cubic WO3 (Pm-3m, no. 221), under biaxial strain of +0.5% in the (001) plane
functional: rSCAN
computed smallest direct gap: 2.019 eV
measured: unstrained WO3 (P21/c): smallest direct gap 3.5 eV (direct optical gap, photoelectrochemical)

trigonal Ga6PAs5 (P3m1, no. 156)
functional: DFT-LDA
computed smallest direct gap: 0.633 eV

CdGeO2Cl2 (Pmm2)
functional: optB88-vdW
computed smallest direct gap: 0.878 eV

defect chalcopyrite ZnGa2S4, -1% axial strain in the [100] direction
functional: HSE06@PBE
computed smallest direct gap: 3.454 eV

orthorhombic TaNbO5 (Pmc21, no. 26)
functional: HSE06@PBE
computed smallest direct gap: 4.548 eV

cubic TiO2 (Fm-3m, no. 225)
functional: LDA (VWN)
computed smallest direct gap: 1.752 eV
measured: TiO2 (anatase, I41/amd): smallest direct gap 3.5 eV

InGaSn2O6 (R3)
functional: GGA-PBEsol
computed smallest direct gap: 1.431 eV

monoclinic AlBP2 (Pm, no. 6), +1% axial strain in the [001] direction
functional: DFT-LDA
computed smallest direct gap: 0.481 eV

monoclinic BaGa2As2 (P21/c, no. 14), under biaxial strain of +1.2% in the (001) plane
functional: GGA-PBE
computed smallest direct gap: 1.274 eV

monoclinic Cd2InGaAl2O8 (Pm, no. 6)
functional: PBE0@PBE
computed smallest direct gap: 3.188 eV

orthorhombic ordered Sn0.5Si0.5O2 (Cmmm, no. 65), uniaxially strained by +1% along [001], zero transverse strain
functional: HSE06@PBE
computed smallest direct gap: 3.526 eV

orthorhombic Si2CO6 (C222, no. 21), P = 5 GPa
functional: HSE06@PBE
computed smallest direct gap: 8.107 eV

trigonal CaMg2Sb2 (P-3m1, no. 164), +1.2% axial strain in the [1-100] direction
functional: GW (G₀W₀@PBE)
computed smallest direct gap: 1.921 eV

LuY2Ni3Sb3 (P3m1), -2% uniaxial strain along [11-20]
functional: r²SCAN
computed smallest direct gap: 1.073 eV

trigonal ordered InP0.5As0.5 (P3m1, no. 156)
functional: GW (G₀W₀@PBE)
computed smallest direct gap: 0.584 eV

Mg2SnS4 (Pnma), +2.4% uniaxial strain along [010], other dimensions held
functional: HSE06@PBE
computed smallest direct gap: 3.053 eV
measured: unstrained Mg2SnS4 (orthorhombic, Pnma): band gap 2.05 eV (approximate)

orthorhombic CsPbClI2 (Pmmm, no. 47)
functional: GGA-PBEsol
computed smallest direct gap: 2.320 eV

tetragonal ordered Mg0.625Cd0.375S (P-4, no. 81), -0.5% axial strain in the [100] direction
functional: HSE06@PBE
computed smallest direct gap: 3.469 eV

ZrS2, atomically thin sheet
functional: r²SCAN+SOC
computed smallest direct gap: 1.990 eV

h-BN, +1.2% axial strain in the [1-100] direction
functional: GW (G₀W₀@PBE)
computed smallest direct gap: 5.051 eV
measured: BN (hexagonal layered, P63/mmc): smallest direct gap 6.36 eV (film, 300 K, photocurrent excitation spectroscopy)

monoclinic InBN2 (Cm, no. 8), +1% axial strain in the [010] direction
functional: DFT-LDA
computed smallest direct gap: 0.321 eV

In4Al2P5Sb (Pm), -3% uniaxial strain along [001]
functional: PBE+D3(BJ)
computed smallest direct gap: 0.356 eV

tetragonal perovskite PbTiO3, under biaxial strain of -1.2% in the (110) plane
functional: GGA-PBE
computed smallest direct gap: 2.883 eV

Mo2SeTe3, sheet, +0.5% uniaxial strain in its plane, at right angles to a shortest lattice vector
functional: HSE
computed smallest direct gap: 1.750 eV